DFT results

Crystal, Symmetry, System, Theory, Result, measured
hexagonal LaHfAu2Ga2, "P-6m2, no. 187", -, r2SCAN, basal-plane resistivity due to electron-phonon scattering at 300 K 50.92 uOhm cm; phonon contribution to the c-axis resistivity at 300 K 74.40 uOhm cm; electron-phonon coupling parameter 0.634; mean free path of electrons at 300 K 4.085 nm, -
tetragonal Fe3Pt2Ni, "P4/mmm, no. 123", -, HSE06, calculated electronic band gap 0.00 eV, -
B2NP, P-4m2, +2.4% biaxial strain in the (110) plane, LDA, calculated electronic band gap 0.74 eV, -
rhombohedral InS (indium monosulfide), "R3m, no. 160", (0001) plane strained biaxially by -3.6%, BEEF-vdW, V/N 27.7 A^3/atom, unstrained InS (Pnnm): volume = 23.29 Å³/atom (diffraction)
Rb2LiAlF6, P-3m1, "-3% biaxial strain in the (11-20) plane, other dimensions held", PBEsol, lowest q = 0 optical phonon frequency ν_opt (minus sign if imaginary) 56.60 cm-1, -
orthorhombic LaRhGe3, "Fmm2, no. 42", -, LAK, electronic DOS in a window of about ±0.4 eV centered on the Fermi energy 0.300 states/eV per atom, -
BaIr2Cu, Cm, -, LDA, electronic DOS in a window of about ±0.4 eV centered on the Fermi energy 0.849 states/eV per atom, -
monoclinic InBiSb2O6, "Pc, no. 7", -, r2SCAN, maximum phonon frequency at Γ (simulation cell) 706.9 cm-1, -